{"compound": "Na3Mg3Hf7TaN14", "space_group": "No. 146", "method": "DFT (PBEsol)", "net magnetic moment [μB/atom]": 0.0}
{"compound": "Fe5Si3", "space_group": "P63/mcm", "system": "(10-11) surface", "method": "r2SCAN meta-GGA", "surface energy [J/m2]": 2.0}
{"compound": "Mo3Mn", "space_group": "No. 123", "method": "r2SCAN meta-GGA", "shear modulus [GPa]": 89, "Young's modulus [GPa]": 233}
{"compound": "AcFeNi2", "space_group": "R-3m", "method": "DFT (PBEsol)", "largest atomic moment [μB]": 2.40, "magnetisation [T]": 0.00, "size of the spin polarisation at Fermi level [%]": 0.00, "lead of parallel spins over the best other order [meV per magnetic atom]": -45}
{"compound": "Zr2InB2", "space_group": "No. 187", "system": "(0001) surface plane", "method": "r2SCAN meta-GGA", "surface energy [J/m2]": 1.7}
{"compound": "klockmannite CuSe", "space_group": "P63/mmc", "system": "no spin", "method": "r2SCAN+rVV10", "volume [Å³/atom]": 20, "experiment": "CuSe (P63/mmc): volume 19.31 Å³/atom (diffraction)"}
{"compound": "KCuVOF5", "space_group": "No. 9", "method": "r2SCAN+U", "density [g/cm³]": 3.31, "energy above competing phases [meV/atom]": 37}
{"compound": "LaYSiS5", "space_group": "No. 14", "method": "r2SCAN+rVV10", "formation energy [eV/atom]": -1.8}
{"compound": "Al2BN3", "space_group": "No. 5", "method": "r2SCAN meta-GGA", "volume [Å³/atom]": 10}
{"compound": "calcium carbonate (CaCO3)", "space_group": "No. 194", "method": "r2SCAN meta-GGA", "bulk modulus [GPa]": 81, "experiment": "CaCO3 (calcite, R-3c): bulk modulus 71 GPa"}
{"compound": "Mn2Sc2S5", "space_group": "C2221", "method": "r2SCAN+rVV10", "largest atomic moment [μB]": 4.29, "magnetisation [T]": 0.00, "lead of parallel spins over the best other order [meV per magnetic atom]": -55}
{"compound": "SrCuMn2O5", "space_group": "P21/c", "method": "r2SCAN+U", "volume [Å³/atom]": 12}
{"compound": "Cu2Ni2O5", "space_group": "No. 12", "method": "r2SCAN+U", "volume [Å³/atom]": 10}
{"compound": "Ta7B2", "space_group": "No. 119", "method": "r2SCAN meta-GGA", "net magnetic moment [μB/atom]": 0.0}
{"compound": "Ta3W", "space_group": "No. 123", "system": "(110) surface plane", "method": "r2SCAN meta-GGA", "work function [eV]": 4.8}
{"compound": "Ni2Pd6Te", "space_group": "Cmmm", "method": "r2SCAN meta-GGA", "formation energy [eV/atom]": -0.1}